When CsCdAs (P4/nmm) is calculated with r²SCAN+rVV10, the formation energy is -0.57 eV per atom.
We ran DFT-r2SCAN on LiScO2 (I41/amd) and found that its formation energy is -3.24 eV per atom.
When Rb2ThUO6 (Fm-3m) is calculated with DFT-HSE06, the computed band gap is 3.81 eV.
When Ni$_2$AsO$_6$ (P312) is calculated with r²SCAN+U, the density is 5.67 g/cm³ and the states at Fermi level is 0.36 per eV per atom.
When Tl$_2$ThOF$_4$ (Amm2) is calculated with DFT-HSE06, the computed band gap is 3.53 eV.
When SrRuOsO6 (P312) is calculated with DFT-r2SCAN, the formation energy is -1.68 eV per atom.
When Sm$_3$AlC (Pm$\bar{3}$m) is calculated with the Hubbard-I limit (on PBEsol, with multiplets scaled to measurement), the height of the empty 4f level above the Fermi level is 1.51 eV and the valence of the lanthanide in the Hubbard-I limit is 3.
We ran DFT-r2SCAN on ZrSb (Cmcm) and found that its largest atomic moment is 0.08 μB, its magnetisation is 0.03 T, its size of the spin polarisation at Fermi level is 28 % and its lead of parallel spins over the best other order is 2 meV per magnetic atom.
When LiAlS$_2$ (Pmc2$_1$) (gap: HSE06, wavelength: 589, thickness: 500) is calculated with an independent-particle absorption spectrum (r²SCAN+rVV10, shifted to HSE06's gap), the Abbe number is 27.5.
We ran PBEsol+DMFT at 600 K on NiAuF$_6$ (R$\bar{3}$) (double counting: following, kelvin: 600) and found that its magnetic ions' share of the states at the poorer edge of the gap by DMFT, taken as 0 if there is no gap or a wide band sets it is 0.0 %.
We ran DFT-r2SCAN on RbNa$_3$SiO$_4$ (C2/c) and found that its density is 3.27 g/cm³, its energy above competing phases is 3 meV/atom and its cohesive energy is 4.47 eV/atom.
When CsFe$_2$(PO$_4$)$_2$ (I$\bar{4}$) is calculated with DFT-r2SCAN, the volume is 19.4 Å³ per atom.
We ran DFT-HSE06 on Rb$_2$O$_3$(ClO$_4$) (Amm2) and found that its computed least direct gap is 4.28 eV and its density is 2.81 g/cm³.
When vacancy-ordered double perovskite Rb$_2$SnBr$_6$ is calculated with HSEsol, the volume is 33.5 Å³ per atom.
We ran DFT-r2SCAN on La$_3$Mn$_2$Fe$_3$O$_{12}$ (R3) (remark: the magnetic order is undecided) and found that its net magnetic moment is 0.00 μB per atom.
When BaMgAsH (P4/nmm) is calculated with DFT-r2SCAN, the density is 4.25 g/cm³, the energy above competing phases is -31 meV/atom and the cohesive energy is 3.23 eV/atom.
We ran DFT-r2SCAN on CaY$_2$Co$_2$Ni$_7$ (R$\bar{3}$m) and found that its largest atomic moment is 1.94 μB, its magnetisation is 0.36 T, its size of the spin polarisation at Fermi level is 55 % and its lead of parallel spins over the best other order is 11.5 meV per magnetic atom.
When WCl$_5$ (C2/m) is calculated with DFT-r2SCAN, the net magnetic moment is 0.17 μB per atom.
We ran evGW0 from r²SCAN on ZrO$_2$ (P4$_2$/nmc) and found that its least direct gap by evGW0 is 6.39 eV. In the lab, ZrO2 (tetragonal, P42/nmc) shows a smallest direct gap of 5.87 eV (film, nanostructure, 5 nm layers in Al2O3 nanolaminate, Al2O3 absorption subtracted, optical transmission and reflection).
When Fr$_5$Co$_2$O$_7$ (Fmm2) is calculated with r²SCAN+U, the largest atomic moment is 2.84 μB, the magnetisation is 0.00 T and the lead of parallel spins over the best other order is -243 meV per magnetic atom.
We ran DFT-PBE on NiSn (P6$_3$/mmc) and found that its net magnetic moment is 0.00 μB per atom.
When KMo$_2$F$_7$ (Fm$\bar{3}$m) is calculated with r²SCAN+U, the largest atomic moment is 1.74 μB, the magnetisation is 0.00 T and the lead of parallel spins over the best other order is -94 meV per magnetic atom.
When NaSn$_2$P$_2$ (R$\bar{3}$m) is calculated with DFT-r2SCAN, the volume is 24.1 Å³ per atom.
When Li$_2$(N$_3$)Cl (C222) is calculated with DFT-PBE, the shear modulus is 5 GPa and the Young's modulus is 14 GPa.